How well do first-principles methods describe ReBe22 (Fd-3m)?

Bulk modulus: calculated: DFT-r2SCAN 140 GPa | measured: 155 GPa (cubic ZrZn22 type, powder, 300 K, high-pressure synchrotron x-ray diffraction)
Density: calculated: DFT-r2SCAN 3.37 g/cm³ | measured: 3.304 g/cm³ (X-ray density)
Band gap: calculated: DFT-r2SCAN 0.00 eV | measured: 0 eV (a metal, no gap)